Simulation summary

α-ZrNCl by HSE06+D3(BJ) -> calculated min. direct gap 2.933 eV [experiment: ZrNCl (R-3m): smallest direct gap 3.4 eV (at an unstated temperature, by optical absorption)]
α-AgGaO2 (R-3m), (0001) in-plane biaxial strain of -2% by r²SCAN -> calculated min. direct gap 2.250 eV [experiment: unstrained AgGaO2 (Pna21): band gap 2.2 eV (powder)]
ZnIn3AsTe4 (P1) by HSEsol -> calculated min. direct gap 1.335 eV
B2 N1 P1 (P-4m2) by HSE06 -> calculated min. direct gap 2.240 eV
Ba5 O1 S1 Sb2 (P4/mmm) by DD-RSH-CAM -> calculated min. direct gap 1.355 eV
CsLiWO4 (I-4) by evGW0@PBEsol -> calculated min. direct gap 6.949 eV
Ga2AlP2As (I-4m2), at 4 GPa by B3PW91 -> calculated min. direct gap 2.741 eV
K2ScBO4 (I-4) by GGA-PBEsol -> calculated min. direct gap 3.927 eV
Fr1 Hg1 Li1 S2 (I-4m2) by HSE12s -> calculated min. direct gap 2.086 eV
Ge1 O1 (I4/m) by HSE06 -> calculated min. direct gap 2.549 eV
Ge5 S2 Se3 (I4/mmm) by CAM-B3LYP+SOC (remark: doubtful: this method may have relaxed the cell to another structure than the given one) -> calculated min. direct gap 2.995 eV
Ga1 N4 Sc3 (Cmmm), (010) in-plane biaxial strain of -1% by N12-SX -> calculated min. direct gap 1.567 eV
Na2 O6 Te1 Ti1 (Fm-3m) by LDA -> calculated min. direct gap 1.875 eV
Fe2Al3Ga (C2), +1% biaxial strain in the (001) plane, other dimensions held by LAK -> calculated min. direct gap 0.692 eV
Al3 As4 In2 P1 (R3m) by GGA-PBEsol -> calculated min. direct gap 0.776 eV
Ba2 Se1 Te1 (P4/mmm) by N12 -> calculated min. direct gap 1.717 eV
B20 RuGe (P213) by SCAN+rVV10 -> calculated min. direct gap 0.305 eV [experiment: band gap 0.15 eV (B20 cubic, ceramic, electrical resistivity)]
Al1 Ge2 Sb1 (I-42d) by HISS -> calculated min. direct gap 1.157 eV, harmonic mean of the directional hole effective masses 0.127 m_e
AuInSe2 (R-3m) by HSE06 -> calculated min. direct gap 1.085 eV
Mg1 S2 Zn1 (P3m1), (0001) in-plane biaxial strain of +1.2% by WC -> calculated min. direct gap 2.472 eV
Cd2 Rb2 S4 Sr1 (C2/m) by HSE06 -> calculated min. direct gap 2.776 eV
Ba2 O6 Sr1 W1 (Fm-3m), at the lattice parameters of Ba2CaWO6 by HSEsol -> calculated min. direct gap 4.457 eV
Ga4PAs2Sb (R3m) by HSE06+D3(BJ) -> calculated min. direct gap 0.440 eV
Bi4As2Se3 (P-3m1), -3% uniaxial strain along [1-100], other dimensions held by B3LYP -> calculated min. direct gap 1.104 eV
Hf2 S3 Se1 (Pm) by r²SCAN+D3(BJ) -> calculated min. direct gap 1.334 eV
alpha-PbO2-type GeO2 by GGA-PBEsol -> calculated min. direct gap 1.898 eV [experiment: GeO2 (rutile, P42/mnm): band gap 4.6 eV]
Ge1 Pb1 Si4 (Imm2) by HSE06 -> calculated min. direct gap 0.647 eV
NaHS (I4/m) by GW (G0W0@r²SCAN) -> calculated min. direct gap 5.063 eV
cubic AlP, sheared by +4.5% between the [110] and [001] axes by HISS -> calculated min. direct gap 4.386 eV [experiment: unstrained AlP (F-43m): smallest direct gap 3.56 eV (300 K)]
K2TlInCl8 (I-4), at 1 GPa by HSE06 -> calculated min. direct gap 3.980 eV
KCN (Pmmn) by r²SCAN+D3(BJ)-ATM -> calculated min. direct gap 5.896 eV
fergusonite LaNbO4 (C2/c), (001) in-plane biaxial strain of +1.2% by HSE06 -> calculated min. direct gap 5.589 eV [experiment: unstrained LaNbO4 (monoclinic fergusonite, C2/c): band gap 4.35 eV (powder, UV-vis diffuse reflectance)]